TPSS predicts that GaBiSe$_4$ (space group Cmmm, No. 65) has an average volume per atom of 28 A^3/atom.
PET-OMat-S (machine-learned potential) predicts that Nb2Mn3Rh (space group P63/mmc) has an average volume per atom of 14 A^3/atom.
Experimentally, C10H10O4S2 (P-1) at ambient pressure has a volume of 10.29 Å³/atom (296 K, diffraction). HSE06+D3 predicts that C10H10O4S2 (space group P-1) (at 4 GPa) has an average volume per atom of 8 A^3/atom.
Measurements on unstrained TiCr2 (P63/mmc) find a volume of 14.05 Å³/atom (diffraction). DFT-PBEsol predicts that C14 Laves phase TiCr$_2$ ((0001)-plane biaxial strain: -3%) has an average volume per atom of 13 A^3/atom.